First-principles data

| compound | space group | case | observed | method | remark | result |
|---|---|---|---|---|---|---|
| HT-LCO | - | - | - | GW (G0W0@PBEsol) | - | calculated minimum direct band gap 1.721 eV |
| PbZrO3 | Amm2 | - | - | DFT (PBE) | - | energy per atom referenced to the Pm-3m structure -42.38 meV per atom |
| BeNaSb | P63/mmc | -2.4% biaxial strain in the (0001) plane | - | r2SCAN meta-GGA | - | wavenumber of the lowest-lying optical phonon at the Brillouin zone centre (negative if imaginary) 50.54 1/cm |
| PtTiSiGe | Pmc21 | - | - | DFT (PBE) | - | volume 16 A^3/atom |
| AlInCu2O4 | P-3m1 | - | - | DFT (PBE) | - | elastic stiffness constant C33 407.4 GPa; elastic stiffness constant C44 25.45 GPa; polycrystalline Poisson's ratio ν (Hill average) 0.349; longitudinal sound speed in the polycrystalline material 5.944 km/s; polycrystalline transverse sound velocity 2.864 km/s; elastic Debye temperature θD 416.2 K |
| 8H-silicon carbide | - | -0.8% uniaxial strain along [1-100] | unstrained SiC (8-layer polytype, P63mc): volume = 10.34 Å³/atom (diffraction) | Tersoff (force field) | - | volume 10 A^3/atom |
| ZrO2 | P42/nmc | +1.5% uniaxial strain along [001] | - | DFT (PBEsol) | - | strain energy Es 1.972 meV per atom; uniaxial stress (tension positive) 4.163 GPa |
| AlBAs2 | R3m | +3% uniaxial strain along [0001], other dimensions held | - | PET-OMAD-S (machine-learned potential) | - | wavenumber of the lowest-lying optical phonon at the Brillouin zone centre (negative if imaginary) 88.54 1/cm |
| ordered Ta0.5Nb0.5Al5 | P312 | +1.5% biaxial strain in the (0001) plane | - | DFT (PBE) | - | calculated bandgap energy 0.0 eV |
| RuMoSi | F-43m | on the lattice of MoCoSi | - | DFT (PBEsol) | - | mean nearest-neighbour distance 2.377 angstrom; mean bond length between the Ru site and its 8 nearest neighbours 2.377 angstrom |
| TiZrBa2O6 | P4/mmm | -1% biaxial strain in the (110) plane | - | DFT (PBE) | - | strain energy Es 3.119 meV per atom; direction-averaged in-plane stress σip (positive for tension) -3.363 GPa |
| AlB3N4 | Imm2 | at 3 GPa | - | GFN1-xTB (tight binding) | doubtful | harmonic average of the effective mass of holes over crystal directions 1.336 mₑ |